Q: What does DFT (r2SCAN) give for AgFeRh$_4$Al$_2$ in P4/mmm, No. 123?
A: The formation energy per atom is -0.55 eV/atom.

Task: estimate the GFN1-xTB (tight binding) result for Ag7Al in P-1.
Answer: lowest optical phonon frequency at Γ (imaginary shown as negative) 60.81 cm⁻¹

Task: estimate the Stillinger-Weber (force field) result for Cd2Hg2STe3 in P3m1 (+0.5% biaxial strain in the (0001) plane).
Answer: mean atomic volume 31.6 Å³/atom

Q: What does PBEsol+SOC give for MnSnGe in I4mm, No. 107?
A: The density of states within about 0.2 eV of the Fermi energy is 0.552 states/eV per atom, the largest atomic spin magnetic moment is 2.905 μB and the maximum absolute local orbital moment is 0.041 μB.

Q: What does hybrid DFT (HSE06) give for SiO$_2$ in Ama2, No. 40?
A: The mean atomic volume is 15.6 Å³/atom.
In experiments on SiO2 (P3221), the volume is 12.55 Å³/atom (diffraction).

Task: estimate the GLLB-SC result for Cd3Zn3Se5Te in P3m1 (+1.6% biaxial strain in the (0001) plane).
Answer: theoretical E$_g$^dir 1.053 eV

Task: estimate the DFT-LDA result for V$_4$Fe$_7$RhSi$_4$ in P-43m, No. 215 (remark: doubtful: it includes the strain energy of another functional's geometry).
Answer: formation energy per atom -0.60 eV/atom

Task: estimate the r2SCAN+D3(BJ) result for C$_6$H$_{14}$Fe$_2$N$_4$O$_4$Se$_2$ in P-1, No. 2.
Answer: harmonic mean of the directional hole effective masses 2.345 m_0

Q: What does DFT (PBEsol) give for Cr$_2$Co$_3$ in I4/mmm, No. 139 (at 20 GPa)?
A: The density of states within about 0.2 eV of the Fermi energy is 1.081 states/eV per atom and the largest atomic spin magnetic moment is 0.091 μB.

Task: estimate the PBEsol+SOC result for NpGa$_3$ in P4/mmm, No. 123 (+2.25% uniaxial strain along [110]) (remark: not the ground state).
Answer: magnetic moment per atom 0.00 μB per atom

Q: What does DFT (PBEsol) give for Li$_2$MoO$_4$ in Fd-3m, No. 227?
A: The mean atomic volume is 10.5 Å³/atom.
When Li2MoO4 (R-3) is measured, the volume is 13.49 Å³/atom (150 K, diffraction).

Q: What does DFT (PBEsol) give for Y$_3$Ru$_2$In in P4/mmm, No. 123 (+2% uniaxial strain along [100], other dimensions held)?
A: The density of states within about 0.2 eV of the Fermi energy is 0.538 states/eV per atom, the energy difference ΔE with respect to the unstrained lattice is 4.119 meV atom⁻¹ and the uniaxial stress (+ tensile, − compressive) is 3.091 GPa.

Q: What does TPSS give for BiAsTe in Pnma (remark: doubtful: it includes the strain energy of another functional's geometry)?
A: The formation energy per atom is -0.06 eV/atom.

Task: estimate the hybrid DFT (HSE06) result for Cu$_2$HgSiS$_2$TeSe in P1, No. 1 (-1.5% biaxial strain in the (001) plane) (remark: doubtful).
Answer: harmonic mean of the directional hole effective masses 0.633 m_0

Task: estimate the MACE-MPA-0 (machine-learned potential) result for Fe in Fm-3m, No. 225 (+2.4% shear strain between [001] and [110]).
Answer: energy difference ΔE with respect to the unstrained lattice 2.220 meV atom⁻¹ and shearing stress 2.868 GPa

Task: estimate the hybrid DFT (HSE06) result for In$_3$Al$_2$P$_4$As in R3m, No. 160.
Answer: theoretical E$_g$^dir 1.628 eV

Task: estimate the DFT (PBEsol) result for Cr$_4$ZrSe$_8$ in P-3m1, No. 164 (+2.25% biaxial strain in the (0001) plane, other dimensions held).
Answer: average nearest-neighbour interatomic distance 2.535 angstrom, minimum distance from Zr to its nearest neighbors 2.688 angstrom and longest Zr bond length in the first coordination shell 2.896 angstrom

Q: What does DFT (PBEsol) give for La2MnAlO6 in R-3?
A: The density of states within about 0.2 eV of the Fermi energy is 0.305 states/eV per atom, the spin polarization near E$_F$ is 99.86 % and the largest atomic spin magnetic moment is 3.320 μB.

Q: What does DFT (PBEsol) give for Sc$_2$As$_2$Se$_3$Te$_3$ in Pm, No. 6 (at 4 GPa)?
A: The mean atomic volume is 23.1 Å³/atom.

Task: estimate the DFT (r2SCAN) result for Sn$_3$Ge$_6$C in R3m, No. 160.
Answer: density of states within about 0.2 eV of the Fermi energy 0.231 states/eV per atom

Task: estimate the DFT (r2SCAN) result for Sc$_3$Sb$_2$Te in P6$_3$/mmc, No. 194 (-1% uniaxial strain along [1-100]).
Answer: density of states within about 0.4 eV of the Fermi energy 0.418 states/eV per atom, energy difference ΔE with respect to the unstrained lattice 0.767 meV atom⁻¹ and uniaxial stress (+ tensile, − compressive) -0.883 GPa

Q: What does DFT (PBEsol) give for HfSiO$_4$ in Cmmm, No. 65 (-2.4% biaxial strain in the (010) plane) (remark: doubtful: two programs disagree under PBEsol)?
A: The energy difference ΔE with respect to the unstrained lattice is 31.14 meV atom⁻¹.

Task: estimate the DFT (PBEsol) result for Co$_7$Al in Fm-3m, No. 225 (+0.75% biaxial strain in the (001) plane).
Answer: magnetic moment per atom 1.19 μB per atom

Q: What does SevenNet-0 (machine-learned potential) give for Cd$_2$ScBiO$_6$ in R3, No. 146?
A: The lowest optical phonon frequency at Γ (imaginary shown as negative) is 77.48 cm⁻¹.